Simulation summary

With TM, we obtain for Mg<sub>2</sub>AgGaTe<sub>4</sub> (I-42m, No. 121) an electron band mass of 0.16 m₀.
With r2SCAN+rVV10, we obtain for Hf<sub>2</sub>TiS<sub>5</sub>Se (Cm, No. 8) a calculated smallest direct gap of 0.685 eV.
With r2SCAN, we obtain for mercuric molybdate (HgMoO<sub>4</sub>) (C2/c, No. 15) (-1.2% isotropic strain within the (100) plane) (remark: doubtful: two programs disagree under PBEsol) an a of 11.36 Å. Measurements on HgMoO4 (C2/c) find a = 11.282, b = 6.055, c = 5.154 Å (structure determination, on the paper's own axes).
With optB88-vdW, we obtain for Y<sub>4</sub>PSbBi<sub>2</sub> (P2/m, No. 10) an electronic density of states near the Fermi level (within about 0.4 eV) of 0.193 states/eV per atom.
With r2SCAN, we obtain for Sc<sub>2</sub>HfZnN (P4/mmm, No. 123) (using the Sc<sub>2</sub>TiZnN cell parameters) a calculated band gap of 0.0 eV.
Calculations on Ba<sub>2</sub>Ag (R-3m, No. 166) with PBEsol yield a lowest q = 0 optical phonon frequency ν<sub>opt</sub> (minus sign if imaginary) of 56.12 cm^-1, a phonon contribution to the basal-plane electrical resistivity at 300 K of 63.39 μΩ cm, a phonon-limited electrical resistivity ρ<sub>c</sub> at 300 K of 59.48 μΩ cm, an electron-phonon coupling strength λ of 0.481 and an electronic mean free path at T = 300 K of 3.966 nm.
With PBEsol, we obtain for RuCo5 (P-62m) a calculated band gap of 0.0 eV.
Calculations on strontium hexafluoroplumbate(IV) (SrPbF<sub>6</sub>) (R-3, No. 148) with PBEsol yield a lowest q = 0 optical phonon frequency ν<sub>opt</sub> (minus sign if imaginary) of 71.78 cm^-1, an average electronic part of the relative permittivity of 2.836, a directionally averaged long-wavelength refractive index of 1.684 and a Δn (n<sub>e</sub> − n<sub>o</sub>) of 0.092.
Calculations on Cd<sub>8</sub>S<sub>6</sub>SeTe (R3m, No. 160) with HSEsol yield a calculated smallest direct gap of 0.400 eV.
Calculations on SnPt<sub>2</sub>S<sub>2</sub>Se<sub>4</sub> (C2/m, No. 12) with r2SCAN+D3(BJ) yield an average distance from Se to its 3 nearest neighbors of 2.537 Å.
Calculations on NaIn<sub>2</sub>Br<sub>3</sub> (Immm, No. 71) with r2SCAN (remark: without LO-TO splitting) yield a maximum zone-center phonon frequency (no LO-TO splitting) of 155 cm^-1.
With PBEsol, we obtain for YZnSn<sub>2</sub> (P4/nmm, No. 129) (+0.5% isotropic strain within the (001) plane) (remark: without LO-TO splitting) a maximum zone-center phonon frequency (no LO-TO splitting) of 183 cm^-1.
With PBEsol, we obtain for YZrIn (I4mm, No. 107) an atomic volume of 25 Å3/atom.
With PBEsol, we obtain for Cs<sub>2</sub>SrCdCl<sub>6</sub> (Fm-3m, No. 225) (-1.6% isotropic strain within the (110) plane) a strain energy of 2.317 meV/atom and a direction-averaged in-plane stress σ<sub>ip</sub> (positive for tension) of -0.758 GPa.
Calculations on SrPtGe<sub>3</sub> (Fmm2, No. 42) with AM05 yield an atomic volume of 20 Å3/atom.
Calculations on TiNbC (R3m) with PET-OMAD-S (machine-learned potential) (remark: without LO-TO splitting) yield a maximum zone-center phonon frequency (no LO-TO splitting) of 672 cm^-1.